niobium diboride (NbB2) [No. 59]; BEEF-vdW; cell volume per atom 10.6 Å^3/atom
GeSnO3 [No. 148]; PBEsol; cell volume per atom 15.6 Å^3/atom
Zn3CdSTe3 [Cm]; r2SCAN; cell volume per atom 27.6 Å^3/atom
TiSiC2 [No. 160], -0.5% uniaxial strain along [0001]; SOGGA; cell volume per atom 11.5 Å^3/atom
Mo3Cu [Immm]; LDA; cell volume per atom 14.3 Å^3/atom
Na6In2As3P [Cm]; r2SCAN+D4; cell volume per atom 25.1 Å^3/atom
Zn3BeS4 [No. 121]; MACE-MPA-0 (machine-learned potential); cell volume per atom 18.6 Å^3/atom
Ga2SeS [R3m], +0.5% uniaxial strain along [1-100]; SevenNet-l3i5+D3(BJ) (machine-learned potential); cell volume per atom 23.0 Å^3/atom
aluminium nitride (AlN) [No. 194]; LDA; cell volume per atom 8.3 Å^3/atom [experiment: AlN (P63mc): volume = 10.43 Å³/atom (diffraction)]
Al2Cu2Ti [No. 139]; SCAN+rVV10; cell volume per atom 13.8 Å^3/atom
In2Mg2CaBa [No. 164]; PBEsol; cell volume per atom 30.1 Å^3/atom
Rb2Cs4OTe2 [No. 12]; r2SCAN+D3(BJ)-ATM; cell volume per atom 40.2 Å^3/atom
MoWTiTa [No. 99]; LDA; cell volume per atom 15.5 Å^3/atom
Zn4La2SrBaSi4 [No. 12]; SOGGA; cell volume per atom 22.9 Å^3/atom
Ru7Co [No. 225]; HSE06; cell volume per atom 12.9 Å^3/atom
Ti4PAsBi2 [No. 10]; BEEF-vdW; cell volume per atom 20.1 Å^3/atom
D03 GaMn3; PBEsol (remark: not the ground state); cell volume per atom 11.3 Å^3/atom
beta-cristobalite silicon(IV) oxide [No. 122], +1.5% biaxial strain in the (110) plane; Tersoff (force field); cell volume per atom 16.1 Å^3/atom [experiment: unstrained SiO2 (P3221): volume = 12.56 Å³/atom (diffraction)]
Cu2Si [Immm]; HISS; cell volume per atom 12.2 Å^3/atom
Sn2ZrS5Se [No. 156]; LDA; cell volume per atom 22.1 Å^3/atom
InCaSiH [No. 156]; PBEsol; cell volume per atom 19.1 Å^3/atom
ZnAgNi2 [No. 225], at 16 GPa; SCAN+rVV10; cell volume per atom 11.5 Å^3/atom
SnBi2CaO6 [No. 146], +1% uniaxial strain along [11-20]; r2SCAN; cell volume per atom 15.0 Å^3/atom
In2ZrY [No. 225]; TM; cell volume per atom 23.6 Å^3/atom
Sc2YAl2N5 [R3m], +1.5% biaxial strain in the (0001) plane; PBEsol; cell volume per atom 10.9 Å^3/atom
Y2SSe2 [No. 166]; LDA; cell volume per atom 25.2 Å^3/atom
wurtzite carborundum; r2SCAN; cell volume per atom 10.3 Å^3/atom [experiment: volume = 10.34 Å³/atom (diffraction)]
SnNaAs [No. 160]; r2SCAN; cell volume per atom 27.5 Å^3/atom
Ti2TaN3 [No. 155]; optB88-vdW; cell volume per atom 10.2 Å^3/atom
Zn2AuSrSi [No. 42]; LDA; cell volume per atom 18.8 Å^3/atom
AuPd5Ta4 [No. 65]; PBEsol; cell volume per atom 15.8 Å^3/atom
chalcopyrite zinc germanium diarsenide [No. 122], +2.4% biaxial strain in the (110) plane; LDA; cell volume per atom 22.5 Å^3/atom [experiment: unstrained ZnGeAs2 (I-42d): volume = 22.40 Å³/atom (diffraction)]